Calculated properties

We ran DFT-r2SCAN on Rh4Pd2Be5 (I4mm) and found that its formation energy from the elements is -0.6 eV atom⁻¹.
We ran DFT-r2SCAN on CoPt (I41/amd) and found that its formation energy from the elements is -0.1 eV atom⁻¹. In experiments on CoPt (P4/mmm), the formation enthalpy is -25 kJ/mol (thermochemical compilation).
We ran DFT-HSE06 on SrLaAlGeN₄ (I-4) and found that its formation energy from the elements is -0.9 eV atom⁻¹.
We ran DFT-r2SCAN on Cs2CaCl4 (Pbam) and found that its formation energy from the elements is -2.5 eV atom⁻¹.
We ran DFT-r2SCAN on Fe₆SnGe (P-6m2) and found that its formation energy from the elements is 0.0 eV atom⁻¹.
We ran r²SCAN+rVV10 on Ca₄PBr₅ (P2₁/m) and found that its formation energy from the elements is -2.1 eV atom⁻¹.
When NaLuPt₆Au₂B₂ (P6/mmm) is calculated with DFT-r2SCAN, the formation energy from the elements is -0.6 eV atom⁻¹.
When Zr₂Ta₂SnC₃Sb (P3m1) is calculated with DFT-r2SCAN, the formation energy from the elements is -0.6 eV atom⁻¹.